DFT results

formula, symmetry, system, theory, remark, result, experimental value
NbV2C2, R-3m, -, GGA-PBEsol, -, energy of formation -0.56 eV/atom, -
tetradymite-type Bi2Te2Se, R-3m, +1.8% [11-20]/[1-100] shear strain, PET-MAD-S 1.6+D3(BJ) (machine-learned potential), without LO-TO splitting, top optical phonon 151 cm-1, "Bi2Te2Se (R-3m): highest zone-centre phonon = 155 cm⁻¹ (at 10 K, by Raman scattering, on a single crystal)"
Sn2Ti, Fddd, -, AM05, -, volume 20.6 Å³/atom, -
Ru4NbSc, F-43m, -, HSE, -, theoretical band gap 0.00 eV, -
PtB (platinum monoboride), I4_1/amd, constrained to the NiB lattice, GGA-PBEsol, -, density of states within about 0.2 eV of the Fermi level 0.266 states/eV per atom, -
MgZrIn6, P4/mmm, -, PET-MAD-S 1.6 (machine-learned potential), without LO-TO splitting, top optical phonon 175 cm-1, -
Cu2Al5, C2/m, -, r²SCAN+rVV10, -, theoretical band gap 0.00 eV, -
tetragonal yttrium orthophosphate, -, -, GGA-PBEsol, -, volume 11.9 Å³/atom, volume = 11.87 Å³/atom (diffraction)
Bi2Fe, I4/mcm, -, HISS, -, theoretical band gap 0.00 eV, -
ordered Ga0.2Al0.8P, I-4, -, GGA-PBEsol, -, volume 20.4 Å³/atom, -
Rb2AgRhH6, P-3m1, -, GGA-PBEsol, -, lowest optical phonon at the zone centre (negative if imaginary) 11.88 cm⁻¹; mean electronic relative permittivity 3.786; long-wavelength refractive index (mean over directions) 1.946; birefringence (extraordinary less ordinary index) 0.477, -
AuNO2F6, P2/m, -, SevenNet-0+D3(BJ) (machine-learned potential), -, energy of formation -0.75 eV/atom, -